Crystal	Space group	System	Theory	Remark	Result	observed
TiAg2Cs2Se4	C222	-	DD-r2SCANH+SOC	-	calculated min. direct gap 3.302 eV	-
KSrBiBr6	P312	-	DFT-PBEsol	-	bulk modulus B0 11 GPa	-
hexagonal diamond Si	P63/mmc	+1% uniaxial strain along [0001], other dimensions held	HSE12	-	calculated energy band gap 1.3 eV	unstrained Si (4-layer polytype, P63/mmc): band gap = 1.2 eV (optical transmission)
AlIn4P2Sb3	R3m	-	HISS	-	average electron effective mass 0.07 m0	-
LaTeF	P6_3/mmc	-	DFT-r2SCAN	-	cell volume per atom 24 A^3/atom	-
CuPt2Ti	I4/mmm	-	r2SCAN+SOC	-	calculated energy band gap 0.0 eV	-
NiRhNb	P6_3/mmc	-	DFT-PBEsol	-	ρ 10.30 g/cc; mean nearest-neighbour distance 2.510 Å; length of lattice vector a 4.230 Å; unit cell dimension c 5.294 Å; average distance from the Nb site to its 11 nearest neighbors 2.662 Å	-
h-boron nitride	P6_3/mmc	+2.4% biaxial strain in the (0001) plane	MN15	-	calculated min. direct gap 7.364 eV	BN (hexagonal (layered), P63/mmc): smallest direct gap = 6.42 eV (film, 300 K, photocurrent excitation spectroscopy)
WV2B6	R-3m	-	DFT-r2SCAN	-	DOS near EF (about ±0.2 eV) 0.425 states/eV per atom	-
InZnHf	P6_3/mmc	-	MACE-MPA-0 (machine-learned potential)	without LO-TO splitting	ω_max(Γ) 205 cm-1	-
TaCuGe	I4/mmm	-	DFT-HSE06	-	formation energy from the elements -0.3 eV/atom	-
MoN2	P63/mmc	at 2.5 GPa	DD-RSH-CAM	-	calculated min. direct gap 1.483 eV	-